Calculations on a Hf₂PdP₂(11-20) slab [P6₃/mmc] (7.8 Å film) with r2SCAN+SOC yield an average DOS within approximately ±0.2 eV of the Fermi level of 0.348 states/eV per atom. With PET-OMat-S (machine-learned potential), we obtain for Ti₂TaMn₃ [P4/mmm] a c44 of 49.07 GPa, a Poisson's ratio (Hill) of 0.332, a longitudinal wave speed c_L in a polycrystal of 5.469 km s⁻¹, an aggregate shear-wave velocity V_S of 2.745 km s⁻¹ and a Debye temperature from elastic constants of 383.4 K. With LDA, we obtain for a CaTi₂N₃(010) slab [Immm] (4.1 Å film) (remark: doubtful: it includes the strain energy of another functional's geometry) a surface energy σ of 1.7 J/m2. Calculations on neutral Nᵢ in Hf₂AlN MAX phase (32-atom cell, from the pure elements) with r2SCAN (remark: doubtful) yield an E_form of -0.7 eV. Calculations on WRhNi₂ [P4/mmm] with r2SCAN yield an average DOS within approximately ±0.4 eV of the Fermi level of 1.020 states/eV per atom. Calculations on CdHg₃Se₂S₂ [Cmm2] with AM05 (remark: doubtful: it includes the strain energy of another functional's geometry) yield an enthalpy of formation of -0.3 eV/atom. Calculations on neutral Hᵢ in Na₂SrPbCl₆ [R3] (40-atom cell) with vdW-DF2 yield a calculated widest band gap in the vicinity of the Fermi level of 3.485 eV and a calculated energy gap between occupied and unoccupied states of 0.492 eV. With PBEsol, we obtain for Ni_V in VN [I4₁md] (1 in 18) (remark: doubtful: the moment doesn't fit the electron count, so bands are partly filled on this k-mesh) a total spin magnetic moment of the cell of 0.776 Bohr magnetons and a largest local magnetic moment (spin contribution) of 0.100 Bohr magnetons. Calculations on neutral V_S (site 2 of 5) in CdHg₃ZnS₅ [Cm] (30-atom cell) with r2SCAN yield a calculated widest band gap in the vicinity of the Fermi level of 0.788 eV and a calculated energy gap between occupied and unoccupied states of 0.788 eV. With DSH, we obtain for cubic Y₂O₃ [Ia-3] a calculated widest band gap in the vicinity of the Fermi level of 7.099 eV and a calculated energy gap between occupied and unoccupied states of 7.099 eV. As measured, it has an optical gap of 5.61 eV (polycrystal, Tauc analysis of the UV absorption edge). With PBEsol, we obtain for S_Sb in a sheet of SbSeO (1 in 10) a unit-cell edge length a of 3.716 angstrom, a b-axis length of 14.63 angstrom, a thickness between the outermost atoms of 2.278 angstrom, an average of the 3 shortest interatomic distances from the doping site of 2.218 angstrom and a relative change in area per atom of 1.350 %. With r2SCAN, we obtain for Mg₂InVO₆ [R3] a unit-cell edge length a of 5.156 angstrom and a cell length c of 13.82 angstrom.